Calculated properties

compound  space group  case  theory  remark  magnetic moment per atom [μB/atom]  expt.
tetragonal MnAu2  I4/mmm  at a pressure of 5 GPa  DFT-PBE  -  1.33  MnAu2 (tetragonal, I4/mmm) at ambient pressure: saturation moment per atom 1.13 μB (in a saturating field, field-induced ferromagnetic state, fields up to 300 kOe, pulsed-field magnetization)
orthorhombic Pb2FeNbO6  Pmm2  FM ordering  HSEsol  -  0.50  -
VS2  -  sheet, +0.75% uniaxial strain along a shortest lattice vector  DFT-PBE  -  0.31  -
Hf2VSe6  -  2D slab, ε_biax = +1% in plane  WC  -  0.13  -
tetragonal Sr2TiRuO6  P4/mmm  at a pressure of 4 GPa  DFT-PBEsol  doubtful  0.05  -
Fe3GaB  Pm-3m  spins ferromagnetic  WC  -  0.81  -
trigonal Nb2TiO6  P-3m1  -  r2SCAN+rVV10  -  0.07  -
bracewellite (HCrO2)  -  -  DFT-PBE  -  0.75  -
cubic Ce2NiZrO6  Fm-3m  -  DFT-r2SCAN  -  0.40  -
CsCl-type MnNi  -  -  DFT-r2SCAN  not the ground state  0.02  -
tetragonal Sb2Sr2ZnFe2O8  I4/mmm  -  r2SCAN+rVV10  -  0.45  -
cubic Laves phase YCo2  -  -  DFT-PBEsol  doubtful  0.56  YCo2 (amorphous): saturation moment per atom 1.07 μB (per Co atom, extrapolated to 0 K)
cubic MnNiS2  Fd-3m  -  DFT (LDA)  -  0.72  -
Fe5Co3B4  Cm  -  DFT (LDA)  doubtful  0.79  -
B2 CoFe  Pm-3m  -  DFT-PBEsol  -  2.24  saturation moment per atom 2.35 μB (CsCl type (B2), atomically ordered)
cubic Fe2CoNi  Fm-3m  -  DFT-r2SCAN  -  2.16  -
tetragonal SrNbNi4O8  P4/m  -  PBE+U  -  0.38  -
monoclinic AsMnSe3  C2/m  -  DFT-HSE06  -  0.00  -
hexagonal chromium diboride  P6/mmm  fixed MoB2 cell  DFT-r2SCAN  -  0.75  -
BaMnAsBi  I4/mmm  -  DFT (LDA)  -  0.00  -
L10 FeNi  P4/mmm  +2% (001) biaxial strain, out-of-plane dimension fixed  LDA (VWN)  -  1.59  unstrained Fe0.5Ni0.5 (alloy, Fm-3m): saturation moment per atom 1.65 μB (magnetisation)
manganese dichloride  -  2D slab, fixed MgCl2 cell  DFT-PBEsol  -  1.67  -
tetragonal Fe4Co3Ni  P4/mmm  -  DFT (LDA)  -  2.04  -
rhombohedral NaRh3Mn2O8  R3m  -  PBE+U  -  0.57  -